Calculated properties

Compound & Space group & System & observed & Method & Remark & Result \\
\hline
rhombohedral Ag2 Al7 Ca3 & R-3m, rhombohedral & Cd replacing Ag (Cd$_\text{Ag}$), 1-in-8 replacement & - & DFT-PBEsol & - & density of states within about 0.4 eV of the Fermi level 0.389 states/eV per atom \\
monoclinic Ge5 Nb1 Si3 Ti3 & P2, monoclinic & neutral Nb on the Ge site (Nb$_\text{Ge}$) (next to 8 Ge, 2 Nb, 1 Si and 3 Ti), 36-atom supercell & - & DFT (r2SCAN) & - & density of states within about 0.4 eV of the Fermi level 0.356 states/eV per atom \\
cubic Sn1 Ti3 & Pm-3m, cubic & Pt replacing Sn (Pt$_\text{Sn}$), Pt doping level: 11.1% & - & DFT (r2SCAN) & - & density of states within about 0.4 eV of the Fermi level 1.279 states/eV per atom \\
rhombohedral La2 Ni1 Ru3 & R-3m, rhombohedral & neutral Ru on the La site (Ru$_\text{La}$), 24-atom supercell & - & DFT (r2SCAN) & - & density of states within about 0.4 eV of the Fermi level 1.027 states/eV per atom \\
monoclinic Co3 Rh1 Ru1 & Cm, monoclinic & - & - & DFT (r2SCAN) & - & density of states within about 0.4 eV of the Fermi level 0.974 states/eV per atom; spin polarisation near the Fermi level -28.93 %; largest spin moment on one atom 2.064 μB \\
monoclinic Cu1 O4 W1 & P2$_{1}$/c, monoclinic & - & Cu1 O4 W1 (P-1): ordered moment = 0.67 μB (for Cu) & DFT-PBEsol & not the ground state; doubtful: the moment doesn't fit the electron count, so bands are partly filled on this k-mesh & density of states within about 0.4 eV of the Fermi level 0.278 states/eV per atom; spin polarisation near the Fermi level -27.50 %; largest spin moment on one atom 0.541 μB \\
tetragonal Pt4 W1 & I4/m, tetragonal & - & - & DFT (r2SCAN) & - & density of states within about 0.4 eV of the Fermi level 0.782 states/eV per atom \\
Cd4FeOSe4 & I-4 & - & - & DFT (r2SCAN) & doubtful: the run may have ended in a false, metastable or unconverged electronic or spin state & density of states within about 0.4 eV of the Fermi level 0.283 states/eV per atom; spin polarisation near the Fermi level -96.80 % \\
orthorhombic Na1 Pd3 Si2 & Imm2, orthorhombic & neutral vacant Si site (Va$_\text{Si}$) (site 1 of 2), 36-atom supercell & - & r2SCAN+SOC & - & density of states within about 0.4 eV of the Fermi level 0.267 states/eV per atom \\
triclinic IrTe2 & P-1 & As substituting for Te (site 3 of 5), 1 in 30 & - & DFT (LDA) & - & density of states within about 0.4 eV of the Fermi level 0.457 states/eV per atom \\
cubic Hf1 Ir1 Rh1 Sc1 & F-43m, cubic & neutral Ir on the Hf site (Ir$_\text{Hf}$), 32-atom supercell & - & HSE12s & - & density of states within about 0.4 eV of the Fermi level 0.452 states/eV per atom \\
monoclinic Au1 Co7 Fe2 Ti2 & Cm, monoclinic & closely spaced impurity pair & - & DFT (r2SCAN) & doubtful & density of states within about 0.4 eV of the Fermi level 0.910 states/eV per atom; spin polarisation near the Fermi level -52.01 %; net spin moment of the cell 30.83 μB; largest spin moment on one atom 3.180 μB; interaction energy of the pair (negative for attraction) -0.118 eV \\
tetragonal S1 Si1 Y2 & I4$_{1}$/amd, tetragonal & neutral S interstitial (S$_\text{i}$), 32-atom supercell & - & TM & - & density of states within about 0.4 eV of the Fermi level 0.240 states/eV per atom \\
monoclinic Cu2 Ge1 Te3 & Cm, monoclinic & B replacing Ge (B$_\text{Ge}$), 1-in-5 replacement & - & DFT-PBEsol & - & density of states within about 0.4 eV of the Fermi level 0.262 states/eV per atom \\
delafossite PdCoO$_{2}$ & R-3m, rhombohedral & - & - & rMS-RPBEl & - & density of states within about 0.4 eV of the Fermi level 0.173 states/eV per atom \\
tetragonal ordered PuOI$_{0.75}$Cl$_{0.25}$ & I4mm, tetragonal & - & - & DFT-PBEsol & doubtful & density of states within about 0.4 eV of the Fermi level 1.777 states/eV per atom; spin polarisation near the Fermi level 100 % \\
orthorhombic Ag3 Au1 Ba2 Sn4 & C222, orthorhombic & Cs replacing Ba (Cs$_\text{Ba}$), 1-in-6 replacement & - & r2SCAN+D3(BJ)-ATM & - & density of states within about 0.4 eV of the Fermi level 0.469 states/eV per atom \\
Sc2CuGa2 & P4/mbm & - & - & r2SCAN+rVV10 & - & density of states within about 0.4 eV of the Fermi level 0.586 states/eV per atom \\
monoclinic ordered In$_{0.5}$Al$_{2.5}$N$_{2}$P & Cm, monoclinic & Ge replacing Al (Ge$_\text{Al}$) (site 3 of 5), 1-in-15 replacement & - & DFT (r2SCAN) & - & density of states within about 0.4 eV of the Fermi level 0.055 states/eV per atom \\
hexagonal Ga1 Hf3 N2 & P6$_{3}$/mmc, hexagonal & neutral B in an interstitial position (B$_\text{i}$), 48-atom supercell & - & DFT (LDA) & - & density of states within about 0.4 eV of the Fermi level 0.296 states/eV per atom \\
rhombohedral Ag1 In1 Se2 & R-3m, rhombohedral & Sn replacing In (Sn$_\text{In}$), 1-in-7 replacement & - & DFT (r2SCAN) & - & density of states within about 0.4 eV of the Fermi level 0.185 states/eV per atom \\
orthorhombic C4 Nb1 Sc1 Zr2 & Imma, orthorhombic & - & - & DFT (r2SCAN) & - & density of states within about 0.4 eV of the Fermi level 0.167 states/eV per atom \\
rhombohedral Au1 Ba2 Si1 & R3m, rhombohedral & neutral Si on the Au site (Si$_\text{Au}$), 28-atom supercell & - & hybrid DFT (HSE06) & - & density of states within about 0.4 eV of the Fermi level 0.466 states/eV per atom \\
monoclinic ordered Sc$_{2}$Te$_{0.5}$Se$_{0.5}$ & P2$_{1}$/m, monoclinic & Zr replacing Sc (Zr$_\text{Sc}$) (11-fold site), 1-in-16 replacement & - & DFT (LDA) & - & density of states within about 0.4 eV of the Fermi level 0.974 states/eV per atom \\